DFT results

At the PBE level, neutral interstitial Mg in BaMg4Si3 [P4/mmm] (32-atom supercell, elemental reference states) shows a formation energy E_f of 1.06 eV.

According to PBE, AlSb [I-4m2] has a ΔE_f of 0.07 eV per atom. Experimentally, AlSb (sphalerite, F-43m) has a formation enthalpy of -12.44 kcal/mol (298 K, extrapolated from 800 K with constant ΔCp, solid-electrolyte emf).

According to PBE0@PBE, the (110) surface of GeSiO4 [C2221] (5.0 Å film) has a valence band maximum below the vacuum level of 10.17 eV.

At the PBE0@PBE level, PbSnBr4 [C2/m] shows a calculated energy gap of 3.58 eV.

At the LDA level, baddeleyite-type NbNO [P21/c] shows a calculated E_g^dir of 1.664 eV. In the lab, NbNO (P21/c) shows a band gap of 2.1 eV (film).

At the r²SCAN+rVV10 level, a (1 1 0)-oriented NaCl-type RbH surface (8.4 Å thick layer) shows a calculated E_g^dir of 3.131 eV. As measured, bulk RbH (Fm-3m) has a band gap of 4.91 eV (powder, optical transmission).

At the PBEsol level, a neutral Ge vacancy (site 1 of 2) in a sheet of GeAsSe (24-atom cell) shows a thickness excluding van der Waals radii of 3.618 Å, a mean outward displacement of first-shell atoms from the defect site of -0.577 Å and a displacement d_max of the most displaced host atom of 0.909 Å.

According to LDA, Ga2AlP2As [P3m1] has a second-order elastic constant C13 of 41.86 GPa, a second-order elastic constant C33 of 171.0 GPa, a second-order elastic constant C44 of 43.30 GPa, a Poisson's ratio ν_H in the Hill approximation of 0.254 and a Vickers hardness predicted by an empirical model of 7.475 GPa.

According to PBEsol, a (1 0 0)-oriented NiZnAl4 surface [I422] (9.1 Å thick layer) has a mean density of states in a window of roughly ±0.2 eV centred on E_F of 0.420 states/eV per atom.

At the SCAN level, Ru-site Au (next to 2 Pt, 4 Rh and 6 Ru) in Ru2RhPt [Pmm2] (with 25% gold) shows a mean density of states in a window of roughly ±0.4 eV centred on E_F of 1.326 states/eV per atom.

At the r2SCAN level, a (1 1 0)-oriented AgCuNiSn surface [F-43m] (8.9 Å thick layer) shows an E_vac − E_F of 4.43 eV.

At the vdW-DF level, the (111) surface of Ag3Zn [Pm-3m] (6.9 Å film) shows a mean density of states in a window of roughly ±0.2 eV centred on E_F of 0.322 states/eV per atom.

At the MACE-MPA-0+D3(BJ) (machine-learned potential) level, a neutral Sn vacancy (site 5 of 5) in MgSn5O6 [Cm] (36-atom cell, from the pure elements) shows a formation energy E_f of 2.34 eV.

At the PBE+D3(BJ) level, InGaNAs [Pm] (remark: doubtful: it includes the strain energy of another functional's geometry) shows a ΔE_mix vs. Pmn21 In2NAs and Pmn21 Ga2NAs of 5.065 meV/atom.

At the HSE06 level, WMoO6 [Cmm2] shows a calculated energy gap of 2.20 eV.

At the r2SCAN level, a (1 0 0)-oriented CoNiAl2 surface [P21] (9.1 Å thick layer) (remark: doubtful: it includes the strain energy of another functional's geometry) shows a γ_surf of 2.00 J m-2.

At the MACE-MPA-0 (machine-learned potential) level, Cd2Hg8S8TeSe [Pm] shows a ΔE_f of -0.24 eV per atom.

At the LDA level, a sheet of Ga6Te2SeS3 (remark: doubtful: it includes the strain energy of another functional's geometry) shows an E_mix (reference: Ga3TeSe2 and Ga3TeS2 sheets of the same type) of 1.045 meV/atom.

At the PBE level, a neutral Ir vacancy defect in TiIr2Al [P4/mmm] (32-atom supercell, elemental reference states) shows a formation energy E_f of 1.97 eV.

According to PET-OMat-S (machine-learned potential), a (0 0 1)-oriented perovskite BaZrS3 surface (10.5 Å thick layer) (remark: doubtful: a label or description may not fit the structure that was computed) has a γ_surf of 0.47 J m-2.

According to PBEsol, ZrTa3C4 [Pm-3m] has a volume per atom of 11.3 Å^3/atom.

According to PBEsol, CsTiBr3 [P63/mmc] has a volume per atom of 29.9 Å^3/atom. Experimentally, it has a volume of 32.27 Å³/atom (diffraction).

At the PBEsol level, a (1 0 0)-oriented TiSi surface [Cmmm] (7.2 Å thick layer) shows an E_vac − E_F of 3.96 eV.

At the PBE level, β-Mn2V2O7 [C2/m] shows a closest atom–atom distance of 1.735 Å.